formula	space group	case	method	remark	result	experiment
K2WTcO6	R-3m	-	DFT-r2SCAN	-	site magnetic moment (max.) 1.24 Bohr magnetons; saturation magnetic polarisation J$_s$ 0.00 T; FM stabilisation energy against the most favourable competing order -376 meV per magnetic atom	-
K$_3$Cr$_4$F$_{12}$	#38	-	r2SCAN+U	-	calculated E$_g$ 0.00 eV	-
Sr$_2$Mg$_3$H$_{10}$	#12	-	DD-RSH-CAM with spin-orbit coupling	-	calculated E$_g$ 4.87 eV	-
NaSrBi6	Fm-3m	-	r2SCAN+rVV10	-	ρ$_{calc}$ 9.24 g/cc; energy above the lowest-energy combination of other phases 57 meV/atom; atomisation energy per atom 2.61 eV/atom; density of states at the Fermi energy 0.52 per eV per atom	-
gold dichloride	#2	-	DFT-HSE06	-	calculated E$_g$ (direct) 1.83 eV	-
LaNi$_4$Si	#65	-	DFT-r2SCAN	-	cell volume per atom 14.1 Å³ per atom	-
Bi2NiTiO6	Pc	-	DFT-r2SCAN	-	cell volume per atom 12.5 Å³ per atom	-
La$_2$NiPtO$_6$	#14	-	r2SCAN+rVV10	-	site magnetic moment (max.) 1.57 Bohr magnetons; saturation magnetic polarisation J$_s$ 0.00 T; FM stabilisation energy against the most favourable competing order -7 meV per magnetic atom	-
LaEuIn$_4$	#194	-	DFT-r2SCAN	-	elastic shear modulus 27 GPa; modulus of elasticity in tension 66 GPa	-
LiCoO2	P-1	-	DFT-r2SCAN	-	ρ$_{calc}$ 5.07 g/cc; energy above the lowest-energy combination of other phases 115 meV/atom; atomisation energy per atom 4.63 eV/atom	LiCoO2 (layered rhombohedral, R-3m): density 5.05 g/cm³
Pr$_2$Ti$_2$O$_3$Se$_2$	#139	double counting: following, kelvin: 600	PBEsol+DMFT at 600 K, paramagnetic	4f levels left out; 4f moments left out	paramagnetic bandgap E$_g$ calculated with DMFT 0.0 eV; mass enhancement m*/m from DFT+DMFT 1.9; Sommerfeld coefficient γ per formula unit from DMFT 19.3 mJ/(mol K²); largest screened local moment along one axis from paramagnetic DMFT 0.7 Bohr magnetons; largest equal-time local moment along one axis in DMFT 1.64 Bohr magnetons	-
Co3CuN	Pm-3m	-	DFT-r2SCAN	-	ρ$_{calc}$ 8.19 g/cc; energy above the lowest-energy combination of other phases 51 meV/atom; atomisation energy per atom 4.52 eV/atom; density of states at the Fermi energy 0.34 per eV per atom	-
Cs$_2$V$_2$HBr$_5$	#40	-	r2SCAN+U	-	ρ$_{calc}$ 4.10 g/cc; energy above the lowest-energy combination of other phases 22 meV/atom	-
NaCuZnS2	P3m1	-	HSEsol	-	cell volume per atom 17.8 Å³ per atom	-
europium(II) orthosilicate	#4	-	r2SCAN+U, with Eu²⁺ and U = 5 eV	-	lowest empty 4f level in r2SCAN+U 12.8 eV; highest filled 4f level in r2SCAN+U 2.4 eV	-
Bi2Ir	Pnma	-	DFT-r2SCAN	-	ρ$_{calc}$ 12.71 g/cc; atomisation energy per atom 3.87 eV/atom; density of states at the Fermi energy 0.516 per eV per atom	-
BiI3	P-31m	-	r2SCAN+rVV10	-	ρ$_{calc}$ 5.69 g/cc; atomisation energy per atom 2.24 eV/atom	BiI3 (R-3): cohesive energy 1.62 eV per atom (heats of formation); BiI3 (hexagonal, R-3): density 5.778 g/cm³ (288 K)
dicobalt boride	#140	-	DFT-PBE	-	calculated E$_g$ 0.00 eV	band gap 0 eV (a metal, no gap)
Cs$_4$CrAgAs$_3$	#6	-	r2SCAN+rVV10	-	calculated E$_g$ 0.95 eV	-
GdMg$_4$Pt	#189	-	DFT-r2SCAN	-	site magnetic moment (max.) 7.29 Bohr magnetons; saturation magnetic polarisation J$_s$ 0.70 T; Fermi-level spin polarization magnitude 10 %; FM stabilisation energy against the most favourable competing order 20 meV per magnetic atom	-
RbScF4	Pmmn	-	r2SCAN+rVV10	-	ρ$_{calc}$ 3.55 g/cc; energy above the lowest-energy combination of other phases 29 meV/atom; atomisation energy per atom 5.35 eV/atom	-
diiron silicide	#164	-	DFT-r2SCAN	-	cell volume per atom 10.6 Å³ per atom	-
Mg$_3$Hf$_2$Nb$_2$S$_8$	#8	-	DFT-r2SCAN	-	cell volume per atom 17.6 Å³ per atom	-
Rb$_5$SbO$_4$F$_2$	#38	-	DFT-HSE06	-	calculated E$_g$ (direct) 4.70 eV	-
TlNiCoS$_2$	#119	-	DFT-r2SCAN	-	site magnetic moment (max.) 1.97 Bohr magnetons; saturation magnetic polarisation J$_s$ 0.00 T; Fermi-level spin polarization magnitude 0.0 %; FM stabilisation energy against the most favourable competing order -5 meV per magnetic atom	-
CaCrP	#62	-	DFT-r2SCAN	-	ρ$_{calc}$ 3.57 g/cc; energy above the lowest-energy combination of other phases 44 meV/atom; atomisation energy per atom 3.83 eV/atom	-
RbOCN	Cm	-	r2SCAN+rVV10	-	ρ$_{calc}$ 2.97 g/cc; energy above the lowest-energy combination of other phases 17 meV/atom; atomisation energy per atom 5.14 eV/atom	-
ThMnZnGe$_2$	#131	-	DFT-r2SCAN	-	ρ$_{calc}$ 8.72 g/cc; atomisation energy per atom 4.18 eV/atom; density of states at the Fermi energy 0.282 per eV per atom	-
caesium lead chloride	#62	-	r2SCAN+rVV10	-	cell volume per atom 32.5 Å³ per atom	CsPbCl3 (Pm-3m): volume 35.22 Å³/atom (diffraction)
Zn$_2$Fe$_9$GaO$_{16}$	#6	-	r2SCAN+U	-	ρ$_{calc}$ 5.27 g/cc; energy above the lowest-energy combination of other phases 21 meV/atom	-
MnKO2	P21/m	-	r2SCAN+U+rVV10	-	calculated E$_g$ (direct) 2.43 eV	-
Li3Nd2LuS6	P-3m1	-	DFT-r2SCAN	-	formation enthalpy -2.04 eV/atom	-